Simulation summary

AlB$_{5}$As$_{6}$ in Amm2 by GFN1-xTB (tight binding) -> wavenumber of the lowest-lying optical phonon at the Brillouin zone centre (negative if imaginary) -268.9 cm^-1
AuAg$_{2}$In in Fm$\bar{3}$m, pressurized to 12 GPa by PBE -> density of states within about 0.2 eV of the Fermi energy 0.254 states/eV per atom, mean carrier speed at the Fermi energy 13.88 10⁵ m/s
Cu in Fm$\bar{3}$m by RPBE -> bulk modulus B$_{0}$ 122 GPa [lab value: bulk modulus 140 GPa (cold-drawn)]
WPI in P$\bar{6}$m2, pressurized to 8 GPa by LDA -> density of states within about 0.2 eV of the Fermi energy 0.447 states/eV per atom
Cr$_{2}$MoO$_{9}$ in Cmmm by SevenNet-0 (machine-learned potential) (remark: without LO-TO splitting) -> highest phonon wavenumber at q = 0 (without LO–TO splitting) 600 cm^-1
Ge$_{7}$S$_{2}$Se$_{5}$ in Immm by PBE -> formation energy -0.20 eV per atom
ReB$_{4}$ in Immm by LDA -> density of states within about 0.2 eV of the Fermi energy 0.208 states/eV per atom
ordered Hf$_{0.5}$Zr$_{0.5}$Se$_{2}$, freestanding sheet, biaxial strain ε$_{∥}$ = +1.6% by PBEsol -> electron affinity χ 5.09 eV
B$_{6}$P in R$\bar{3}$m, pressurized to 3 GPa by PET-OMat-S (machine-learned potential) -> wavenumber of the lowest-lying optical phonon at the Brillouin zone centre (negative if imaginary) 332.8 cm^-1
SnO$_{2}$ in Fddd by WC -> theoretical E$_{gap}$ 2.05 eV [lab value: SnO2 (rutile, P42/mnm): band gap 3.54 eV (298 K, direct)]
beta-FeB by PBE -> total magnetic moment per atom 0.58 μB/atom [lab value: saturation moment per atom 0.56 μB (FeB type, bulk magnetic measurements)]
anatase TiO$_{2}$ in I4$_{1}$/amd, -3% (100) biaxial strain, out-of-plane dimension fixed by GFN1-xTB (tight binding) -> energy difference ΔE with respect to the unstrained lattice 16.89 meV per atom, avg. in-plane stress (+ = tension) -9.720 GPa
LiCdF3 in Pm-3m by PBEsol -> formation energy -2.10 eV per atom
SiO2 in C2/c, +1.6% uniaxial strain along [001] by PBEsol -> longest center-to-vertex distance in the Si coordination polyhedron 1.622 Å
RuSnPb₂O₆ in P4/mmm, No. 123 by LDA -> density of states within about 0.2 eV of the Fermi energy 0.395 states/eV per atom, spin polarization near the Fermi level 12.55 %, maximum atom-resolved spin moment 0.626 Bohr magnetons
Lu$_{4}$O$_{3}$Se$_{3}$ in Cm by revPBE+D3(BJ) -> theoretical lowest direct bandgap 1.776 eV
TaMoSe4 in P-6m2 by optB88-vdW -> cell volume per atom 22.3 Å³ per atom
Ta$_{2}$VAl$_{9}$ in Fmmm by PBE -> cell volume per atom 15.6 Å³ per atom
Li$_{2}$TaNbS$_{6}$ in R$\bar{3}$, uniaxially strained by -0.5% along [0001] by SevenNet-0 (machine-learned potential) -> cell volume per atom 18.9 Å³ per atom
ordered Ge$_{1.5}$Si$_{1.5}$N$_{4}$ in R3, (0001) in-plane biaxial strain of -2.4% by MACE-MPA-0+D3(BJ) (machine-learned potential) -> cell volume per atom 10.2 Å³ per atom
CaMn$_{2}$Sb$_{2}$ in P$\bar{3}$m1, (0001) in-plane biaxial strain of -0.8% by r2SCAN -> maximum atom-resolved spin moment 4.217 Bohr magnetons [lab value: unstrained CaMn2Sb2 (trigonal CaAl2Si2-type, P-3m1): ordered moment 2.8 μB (for Mn, neutron diffraction)]
GaAlAsSb in P3m1 by r2SCAN -> Θ$_{D}$ (elastic) 321.4 K
ordered Sn$_{1.5}$Ge$_{0.5}$C in I$\bar{4}$m2 by PBEsol (remark: doubtful: it includes the strain energy of another functional's geometry) -> formation energy 0.71 eV per atom
GeSSe in P3m1, -2.4% (0001) biaxial strain, out-of-plane dimension fixed by PBE+D3(BJ) -> energy difference ΔE with respect to the unstrained lattice 14.35 meV per atom, avg. in-plane stress (+ = tension) -4.456 GPa